At the WC level, Sr2TeCl2 (P-3m1) shows a G$_{H}$ of 17.24 GPa, a VRH-averaged elastic modulus E of 44.73 GPa, an elastic tensor component C$_{11}$ of 55.95 GPa, an elastic tensor component C$_{12}$ of 27.05 GPa and an elastic tensor component C$_{13}$ of 28.78 GPa.
At the B3PW91 level, GaBNAs (P$\bar{6}$m2) shows a theoretical bandgap energy of 0.87 eV.
At the PET-OMat-S (machine-learned potential) level, NbZrP (I4/mmm) shows a volume of 17.4 A^3/atom. As measured, NbZrP (Pnma) has a volume of 17.08 Å³/atom (diffraction).
At the r²SCAN level, YOH (R$\bar{3}$m) shows a volume of 12.6 A^3/atom.
At the LAK level, MoVTi$_{2}$C$_{4}$ (P2/m) shows a DOS within ~0.2 eV of E$_{F}$ of 0.377 states/eV per atom.
At the PET-MAD-S 1.6 (machine-learned potential) level, Cs2AuCl (Cmcm) shows a formation energy of -1.29 eV/atom.
At the r²SCAN level, ordered HgSe$_{0.5}$Te$_{0.5}$ (P3m1) shows a density of 7.757 g/cm³, a mean NN distance of 2.737 Å, a lattice constant a of 4.511 Å, a unit-cell parameter c of 14.77 Å and an average nearest-neighbor distance at the 4-coordinate Hg site of 2.766 Å.
According to r²SCAN, CuMgAgSe$_{2}$ (P2/c) has a theoretical minimum direct band gap of 1.999 eV.